Computed values

Calculations on potassium tritelluride (Pnma, no. 62) ([010], [001] shear strain component = +2.4%) with PBEsol yield a theoretical band gap of 0.64 eV. With PW91, we obtain for a sheet of H2MnO2 (isotropic in-plane strain of -1%) a theoretical band gap of 0.87 eV. With B3LYP, we obtain for InScN2 (P3m1, no. 156) (constrained to the YScN2 lattice) a theoretical band gap of 2.62 eV. With PBEsol, we obtain for WMoN (I41md, no. 109) (uniaxial [110] strain of +2%) a theoretical band gap of 0.00 eV. With LDA, we obtain for GaAlN2 (P3m1, no. 156) (-1.2% (0001) biaxial strain) a theoretical band gap of 2.74 eV. Calculations on AuCu3O2 (R-3m) (at 2.5 GPa) with GW (G0W0 from PBE) yield a theoretical band gap of 0.99 eV. With HSE06@PBE, we obtain for Pb2TeO5 (C2/c, no. 15) a theoretical band gap of 3.18 eV. Calculations on SiGe2N4 (P21/m) (+3% biaxial strain in the (010) plane) with HSE06@PBE yield a theoretical band gap of 3.64 eV. Calculations on InGaAl2N4 (P-42m, no. 111) ([110], [001] shear strain component = +6.75%) with HSE06@PBE yield a theoretical band gap of 2.98 eV. With GFN1-xTB (tight binding), we obtain for WMo3S2Se6 (Cm, no. 8) (ε_biax = -4.5% in the (100) plane, all other strains zero) (remark: doubtful: it relaxed to a cell whose proportions differ from the given one's by over 8%) a theoretical band gap of 1.05 eV. With PBEsol, we obtain for a sheet of TiSnS4 (constrained to the HfSnS4 lattice) a theoretical band gap of 0.19 eV. Calculations on Ta2NbSi6 (C222, no. 21) (-1% (001) biaxial strain) with PBE yield a theoretical band gap of 0.00 eV. With HSE06@PBE, we obtain for Mo4S6SeTe (Pm) a theoretical band gap of 1.00 eV. When MgZn2O3 (alloy, P63mc) is measured, the band gap is 3.99 eV (film, optical transmission). With PBE0@PBE, we obtain for MgZn2O3 (Cm, no. 8) (Cm-ordered, unlike-pair fraction 39%) a theoretical band gap of 3.79 eV. Calculations on Co3CdN (Pm-3m, no. 221) (spin polarisation off) with LDA yield a theoretical band gap of 0.00 eV. Measurements on YNbO4 (C2/c) find an optical gap of 4.4 eV (luminescence excitation spectrum). Calculations on YNbO4 (P-4m2) with PBEsol yield a theoretical band gap of 1.64 eV. In the lab, ZnAl2S4 (Fd-3m) shows a band gap of 3.42 eV (spinel). Calculations on spinel zinc thioaluminate with LDA yield a theoretical band gap of 2.29 eV. Experimentally, Si0.5Ge0.5 (alloy, amorphous) has an optical gap of 1.43 eV (film, hydrogenated a-Si,Ge:H, about 50 at.% Ge, magnetron sputtered, Tauc plot). With GFN1-xTB (tight binding), we obtain for SiGe (Cm, no. 8) a theoretical band gap of 0.37 eV. With HSE06@PBE, we obtain for MgZnW2O8 (P2, no. 3) (+2.4% strain along the [001] axis, no transverse cell relaxation) a theoretical band gap of 4.93 eV. With HSE06@PBE, we obtain for defect chalcopyrite zinc thiogallate a theoretical band gap of 3.52 eV. In the lab, ZnSe (P63mc) shows a band gap of 2.83 eV (wurtzite). Calculations on wurtzite zinc selenide with LDA yield a theoretical band gap of 0.92 eV. Calculations on K2LiBiCl6 (P4/mmm, no. 123) with GW (G0W0 from PBE) yield a theoretical band gap of 2.70 eV. Calculations on TiGeO4 (Cmmm, no. 65) (-0.5% (010) biaxial strain) with HSEsol yield a theoretical band gap of 2.82 eV. With LDA, we obtain for LaFeNi4 (P-6m2) (+1.2% biaxial strain in the (11-20) plane) a theoretical band gap of 0.00 eV. With B3LYP, we obtain for PbSi7C8 (P3m1, no. 156) a theoretical band gap of 1.44 eV. Calculations on CaBSnN (P4/nmm, no. 129) with vdW-DF-cx yield a theoretical band gap of 0.00 eV. In the lab, unstrained Zr2Ni (I4/mcm) shows a band gap of 0 eV (a metal, no gap). Calculations on C16 Zr2Ni (-0.8% (001) biaxial strain) with TPSS yield a theoretical band gap of 0.00 eV. As measured, unstrained Sr3Ti2O7 (layered perovskite, I4/mmm) has a band gap of 3.2 eV. Calculations on Ruddlesden–Popper Sr3Ti2O7 (I4/mmm, no. 139) (uniaxial [110] strain of -0.8%) with PBE yield a theoretical band gap of 1.89 eV. Calculations on HfSn3O8 (I-42m, no. 121) with LDA yield a theoretical band gap of 1.75 eV. With PBE, we obtain for Mo3Ru3P2 (Pm, no. 6) a theoretical band gap of 0.00 eV. With revTPSS, we obtain for Ir3Pt (Imm2, no. 44) a theoretical band gap of 0.00 eV. With LDA, we obtain for bayerite H3AlO3 (P21/c, no. 14) a theoretical band gap of 5.40 eV.